Calculated properties

[hybrid DFT (HSE06)] LaAg4In8 (C2/m), Pt substituting for Ag (site 2 of 2), 12.5% Pt: density of states within about 0.4 eV of the Fermi level = 0.299 states/eV per atom
[DFT (r2SCAN)] La8Zn, (110)-oriented film, ~8 Å thick ({100} of the parent cubic lattice): work function = 2.92 eV
[HSEsol] Sc2ZrN2 (No. 166): density of states within about 0.2 eV of the Fermi level = 0.399 states/eV per atom
[DFT (r2SCAN)] SnGe7 (No. 44), silicon at the germanium position (site 7 of 7), 1 of 28 replaced: lattice constant a = 4.077 Å, lattice constant b = 26.82 Å, lattice constant c = 7.077 Å, mean distance from the doped site to its 4 nearest neighbours = 2.446 Å, change in volume per atom = -0.463 %
[DFT (r2SCAN)] Ru3CoAgAl5 (Cm), neutral Ru vacancy (next to 1 Ag, 7 Al, 2 Co and 4 Ru), 30-atom cell, from the pure elements: formation energy = 2.18 eV
[vdW-DF-C09] Nb3Se4 (No. 176), (0001) surface, film thickness 5.1 Å (remark: doubtful: it includes the strain energy of another functional's geometry): surface energy = 1.23 J/m²
[DFT (r2SCAN)] La3Au2Cu4 (No. 12), neutral gold monovacancy, 27 atoms/cell: mean outward shift of the defect site's first shell of neighbours = -0.042 Å, largest shift of a host atom = 0.067 Å
[vdW-DF-cx] MgGeO3 ilmenite: calculated band gap = 4.24 eV [experiment: MgGeO3 (Pbca): optical gap 5.68 eV (polycrystal, 295 K, diffuse reflectance)]